Computed values

C2N2S3 (Pnma), 2 GPa by optPBE-vdW → cell volume per atom 17.6 Å3/atom [measured: C2N2S3 (Pnma) at ambient pressure: volume 20.20 Å³/atom (diffraction)]
Ti3V3MoCo (R-3) by DFT-PBEsol → cell volume per atom 14.0 Å3/atom
AlCu5 (P2/m) by vdW-DF2 → cell volume per atom 13.5 Å3/atom
CdKMg3P3 (Pmm2) by DFT-PBEsol → cell volume per atom 23.4 Å3/atom
Y2S2Te (P-3m1) by DFT-r2SCAN → cell volume per atom 26.6 Å3/atom
O6ScSr2Ta (P4/mmm) by DFT-PBEsol → cell volume per atom 13.2 Å3/atom
Sn4SiCGe4 (P1), +0.5% biaxial strain in the (001) plane by DFT-r2SCAN → cell volume per atom 24.1 Å3/atom
Al2CoO8Te (Cmmm) by SevenNet-l3i5 (machine-learned potential) → cell volume per atom 10.0 Å3/atom
Br6C18 (Fdd2) by r²SCAN+D3(BJ)-ATM → cell volume per atom 19.5 Å3/atom [measured: volume 19.28 Å³/atom (150 K, diffraction)]
Hf3Ga3Al2 (Pmmm) by DFT-r2SCAN → cell volume per atom 17.6 Å3/atom
C16H4Cl4N4 (P-1), 2 GPa by HSE06+D3 → cell volume per atom 11.6 Å3/atom [measured: C16H4Cl4N4 (P-1) at ambient pressure: volume 12.89 Å³/atom (296 K, diffraction)]
BNTi2 (Cmcm), uniaxial [010] strain of -1.5% by DFT-r2SCAN → cell volume per atom 10.1 Å3/atom
Ru4Pt (Immm) by DFT-PBEsol → cell volume per atom 13.7 Å3/atom
NbSn2Te8Ti (P3m1) by BEEF-vdW → cell volume per atom 31.5 Å3/atom
NaCl-type HK by PBEsol+D3(BJ) → cell volume per atom 20.4 Å3/atom [measured: volume 23.15 Å³/atom (diffraction)]
MgAg5Al4 (P4/mmm) by DFT-r2SCAN (remark: doubtful: it relaxed to a cell whose proportions differ from the given one's by over 8%) → cell volume per atom 16.5 Å3/atom
CaCoSn2 (P4/nmm), at 6 GPa by PET-OMat-S (machine-learned potential) (remark: doubtful: it relaxed to a cell whose proportions differ from the given one's by over 8%) → cell volume per atom 20.6 Å3/atom
GeSnTe2 (P4/mmm) by PET-OMat-S (machine-learned potential) → cell volume per atom 30.1 Å3/atom
Au5Mo3 (Pmm2) by DFT-r2SCAN → cell volume per atom 16.9 Å3/atom
CoFeNiPt (Pmmm), uniaxial [010] strain of +1% by PET-OMat-S (machine-learned potential) → cell volume per atom 12.4 Å3/atom
ordered In0.25Al0.5Ga0.25P0.75Sb0.25 (Imm2) by DFT-r2SCAN → cell volume per atom 23.7 Å3/atom
Fe2MnSi (Fm-3m) by BEEF-vdW → cell volume per atom 10.9 Å3/atom [measured: volume 10.92 Å³/atom (diffraction)]
Al3Mo2W3 (Cmm2) by HSEsol → cell volume per atom 15.2 Å3/atom
FO2RbSe (P21/m) by DFT-r2SCAN → cell volume per atom 20.1 Å3/atom